Experiment gives Cd2As2O7 (C2/m) a volume of 13.55 Å³/atom (293 K, diffraction). Within PBE, thortveitite-type cadmium pyroarsenate [C2/m, #12] is found to have a volume of 14.5 Å³ per atom.
When CsI (Pm-3m) is measured, the band gap is 6.4 eV (host lattice of activated phosphor). CsCl-type cesium iodide [Pm-3m, #221] was studied in GW (G0W0 from PBE), where its calculated smallest direct gap equals 5.795 eV.
Ti2CTe2 [I4/mmm, #139] was studied in rev-vdW-DF2, where its volume equals 22.3 Å³ per atom.
ScInN2 [P4/mmm] (+1% uniaxial strain along [110]) was studied in LDA, where its energy relative to the unstrained cell equals 1.009 meV/atom and its uniaxial stress, positive in tension equals 2.725 GPa.
Within LDA, CuAu-I ordered GaInAs2 [P-4m2, #115] (+1% (001) biaxial strain) is found to have a lowest optical phonon at the zone centre (negative if imaginary) of 56.58 cm⁻¹.
Within r2SCAN, ScBP2 [Amm2, #38] is found to have a density of states within about 0.4 eV of the Fermi level of 0.187 states/eV per atom.
Within optB86b-vdW, TiNbN2 [P4/mmm] is found to have a density of states within about 0.2 eV of the Fermi level of 0.472 states/eV per atom and a mean Fermi velocity of 7.719 10⁵ m/s.
Within PBE+D3(BJ), Fe4AsPCl2 [P4mm, #99] (spin-unpolarized) is found to have a volume of 16.2 Å³ per atom.
zinc silicon nitride [P3m1, #156] was studied in revPBE, where its mean electron effective mass equals 0.21 electron masses.
Experiment gives Ba3MgNb2O9 (P-3m1) a volume of 13.64 Å³/atom (diffraction). barium magnesium niobate [P-3m1, #164] was studied in r2SCAN, where its volume equals 13.7 Å³ per atom.
In the lab, ZrTiO4 (orthorhombic, Pbcn) shows a density of 5.15 g/cm³ (theoretical density from unit cell). zirconium titanate [P-4m2, #115] was studied in r2SCAN, where its lattice constant a equals 3.495 Å, its lattice constant c equals 5.198 Å, its density equals 5.310 g/cm³ and its mean distance to the nearest neighbour equals 1.987 Å.
Within PBEsol, Cr3Si-type Mo3Pt is found to have a formation energy of -0.12 eV per atom.
Within r2SCAN, RhIrO4 [Cmmm] (+2% biaxial strain in the (100) plane) is found to have a density of states within about 0.2 eV of the Fermi level of 0.540 states/eV per atom.
Ru2CoNiAl4 [R-3m] was studied in SevenNet-0 (machine-learned potential), where its volume equals 12.7 Å³ per atom.
ZrMoN2 [P-3m1, #164] (+1% (11-20) biaxial strain) was studied in PBE (remark: doubtful), where its mean Fermi velocity equals 3.412 10⁵ m/s.
SnGeO4 [Pnc2] (-3% biaxial strain in the (001) plane) was studied in revTPSS, where its calculated band gap equals 1.96 eV.
Within MACE-MPA-0 (machine-learned potential), CoPt2Al2 [Imm2, #44] is found to have a bulk modulus of 179 GPa.
When unstrained SiC (alpha, wurtzite, P63mc) is measured, the hole mass is 1 m_e (300 K). Within LDA, 2H-SiC [P63mc] (-1.5% uniaxial strain along [0001], other dimensions held) is found to have a hole mass (harmonic mean over directions) of 0.637 m_e, an energy relative to the unstrained cell of 4.166 meV/atom and a uniaxial stress, positive in tension of -8.908 GPa.
Within r2SCAN, a two-dimensional (2D) nanosheet of tungsten ditelluride is found to have a calculated band gap of 1.34 eV.
Experimentally, Mn (I-43m) has a volume of 12.21 Å³/atom (298 K, diffraction). Within PET-OMAD-S (machine-learned potential), manganese [Fm-3m, #225] is found to have a volume of 10.4 Å³ per atom.
BST50 [P4mm, #99] was studied in PET-OMat-S (machine-learned potential), where its volume equals 12.9 Å³ per atom.
Ba2SrZr3O9 [P4/mmm] was studied in PBEsol, where its calculated smallest direct gap equals 3.419 eV.
VZr2TaSi4 [Pmm2, #25] was studied in PBE, where its volume equals 16.5 Å³ per atom.
Within SevenNet-0 (machine-learned potential), YAl4BN6 [P3m1] is found to have a formation energy of -1.09 eV per atom.